DFT results

Within r²SCAN, AlCo4Fe [P3m1] is found to have a max. atomic moment of 2.99 μ_B, a magnetization of 1.66 T, an abs(P(EF)) of 57 % and an energy of the lowest non-ferromagnetic order relative to the ferromagnetic state of 97 meV per magnetic atom.
FeNiS4 [P21/c] was studied in r²SCAN, where its max. atomic moment equals 1.23 μ_B, its magnetization equals 0.00 T and its energy of the lowest non-ferromagnetic order relative to the ferromagnetic state equals -60 meV per magnetic atom.
Within r²SCAN, orthorhombic Mn3O8V2 is found to have a max. atomic moment of 4.04 μ_B, a magnetization of 0.00 T and an energy of the lowest non-ferromagnetic order relative to the ferromagnetic state of -33 meV per magnetic atom. In experiments on Mn3O8V2 (Cmce), the ordered moment is 3.9 μB (for Mn, 3.04 K, neutron powder diffraction).
MgMnSe2 [P-4m2] was studied in r²SCAN, where its max. atomic moment equals 4.28 μ_B, its magnetization equals 0.00 T and its energy of the lowest non-ferromagnetic order relative to the ferromagnetic state equals -75 meV per magnetic atom.
κ-FeHf9Mo4 was studied in r²SCAN (remark: the magnetic order is undecided), where its max. atomic moment equals 0.95 μ_B, its magnetization equals 0.05 T, its abs(P(EF)) equals 9 % and its energy of the lowest non-ferromagnetic order relative to the ferromagnetic state equals -1 meV per magnetic atom.
CuHgMn2O6 [P-1] was studied in r2SCAN+U (remark: the magnetic order is undecided), where its max. atomic moment equals 2.64 μ_B, its magnetization equals 0.54 T and its energy of the lowest non-ferromagnetic order relative to the ferromagnetic state equals -32 meV per magnetic atom.
Y6C3Te2 [C2/m] was studied in r2SCAN+rVV10 (remark: the magnetic order is undecided), where its max. atomic moment equals 0.04 μ_B, its magnetization equals 0.06 T and its abs(P(EF)) equals 18 %.
Within r2SCAN+rVV10, Ba3InNa [Cmcm] is found to have a max. atomic moment of 0.17 μ_B, a magnetization of 0.00 T, an abs(P(EF)) of 0.00 % and an energy of the lowest non-ferromagnetic order relative to the ferromagnetic state of -18 meV per magnetic atom.